When a 2D sheet of PdNb2S6 (palladium niobium sulfide) (-1% equibiaxial in-plane strain) is calculated with DFT (PBEsol), the density of states within about 0.2 eV of the Fermi level is 0.160 states/eV per atom, the energy relative to the unstrained cell is 2.807 meV/atom and the mean in-plane stress, positive in tension is -1.186 N/m.
When tetragonal PbSc2ZrO6 (lead scandium zirconium oxide) in P4/mmm is calculated with SevenNet-0+D3(BJ) (machine-learned potential), the formation energy is -2.62 eV/atom.
When tetragonal Ni3GeO5 in P4/nmm is calculated with PBE+U, the lattice constant a is 6.590 Å and the lattice constant c is 4.637 Å.
We ran PBEsol+D3 on monoclinic aluminum trichloride in C2/m (-1% isotropic strain within the (001) plane) and found that its computed band gap is 4.94 eV.
When hexagonal Ti3Sn3N8 (titanium tin nitride) in P-6 is calculated with DFT (PBE), the density is 4.655 g/cm³, the mean distance to the nearest neighbour is 1.958 Å, the lattice constant a is 8.640 Å, the lattice constant c is 3.376 Å and the mean distance from the Ti site to its 4 nearest neighbours is 1.930 Å.
When AgIn in P4/mmm (+3% biaxial strain in the (110) plane) is calculated with MS2, the computed band gap is 0.00 eV.
We ran DFT (PBE) on tetragonal NaLaZr2O6 (sodium lanthanum zirconium oxide) in P4/mmm (6 GPa) and found that its lattice constant a is 4.054 Å, its lattice constant c is 8.289 Å, its density is 5.367 g/cm³, its mean distance to the nearest neighbour is 2.199 Å, its shortest distance from La to its first shell of neighbours is 2.710 Å and its longest distance from La to its first shell of neighbours is 2.867 Å.
When orthorhombic TiVSi4 (titanium vanadium silicide) in F222 (-1% isotropic strain within the (100) plane) is calculated with DFT (r2SCAN), the lattice constant a is 4.681 Å, the lattice constant b is 8.010 Å, the lattice constant c is 8.322 Å, the density is 4.495 g/cm³, the mean distance to the nearest neighbour is 2.469 Å and the shortest distance from Si to its first shell of neighbours is 2.460 Å.
We ran DFT (PBEsol) on NaCl-type cerium phosphide and found that its net magnetic moment is 0.18 μB/atom.
We ran DFT (PBE) on In2Mn2N3Cl3 in P-6m2 and found that its lattice constant a is 3.626 Å, its lattice constant c is 15.00 Å, its density is 4.743 g/cm³ and its mean distance to the nearest neighbour is 2.241 Å.
We ran rev-vdW-DF2 on trigonal AuBNCl in P3m1 and found that its formation energy is 0.63 eV/atom.
When rhombohedral LiSbSe2 in R-3m is calculated with DFT (r2SCAN), the volume is 23.1 Å³/atom.
When orthorhombic ordered Hg0.5Zn0.5O in Cmmm (+3.6% [100] uniaxial strain, lateral dimensions fixed) is calculated with DFT (PBE), the computed band gap is 0.00 eV.
When orthorhombic ordered PtGe0.5Si0.5 in Pmc2_1 (uniaxially strained by -1.2% along [001]) is calculated with PET-MAD-S 1.6 (machine-learned potential), the energy relative to the unstrained cell is 0.921 meV/atom and the uniaxial stress, positive in tension is -1.497 GPa.
When MgCuO2 in I41/amd is calculated with MACE-MPA-0 (machine-learned potential), the volume is 10.0 Å³/atom.
When body-centered tetragonal zinc(II) oxide is calculated with vdW-DF-cx, the mean electron effective mass is 0.17 m_e. In the lab, ZnO (P63mc) shows an electron mass of 0.24 mₑ.